First-principles data

Ag1 Sn1 U1 [#194]
functional: SCAN+rVV10
formation energy: 0.0 eV per atom

Ag1 Al1 Sc1 Sn1 [#47]
functional: revTPSS
density of states within about 0.2 eV of the Fermi level: 0.331 states/eV per atom
mean Fermi velocity: 7.438 10⁵ m/s

Co2 Ni2 Pd1 Pt5 [#10], uniaxially strained by +1% along [100]
functional: EAM (force field)
energy relative to the unstrained cell: 0.755 meV/atom
uniaxial stress, positive in tension: 1.830 GPa

fluorite-type lead dioxide, at a pressure of 4.5 GPa
functional: vdW-DF2
volume: 14 Å³ per atom
experimental value: PbO2 (P42/mnm) at ambient pressure: volume 13.88 Å³/atom (diffraction)

Co3 Cu3 Sn2 [#6]
functional: r²SCAN
remark: doubtful: the cell isn't fully relaxed
magnetic moment: 0.4 μB per atom

InGaSb2 [R-3m]
functional: LAK
density of states within about 0.2 eV of the Fermi level: 0.607 states/eV per atom
mean Fermi velocity: 8.472 10⁵ m/s

Mn5 Os1 [#38]
functional: HSE06
calculated band gap: 0.0 eV

C1 O1 Te1 [#160], uniaxial ε_[11-20] = +2%, ε⊥ = 0
functional: optB88-vdW
remark: doubtful: the differences between the cells may be largely numerical noise or rounding
lowest optical phonon at the zone centre (negative if imaginary): 67.98 cm⁻¹

C16H22Br6F2N2Si [#2]
functional: SevenNet-l3i5+D3(BJ) (machine-learned potential)
formation energy: -0.4 eV per atom

Cr1 Se8 Ti3 [#164]
functional: PBEsol+SOC
magnetic moment: 0.2 μB per atom

C6 Si4 Ta1 W1 [#156]
functional: vdW-DF2
calculated band gap: 0.0 eV

S1 Se4 Te1 W3 [#8], at a pressure of 2 GPa
functional: optPBE-vdW
volume: 21 Å³ per atom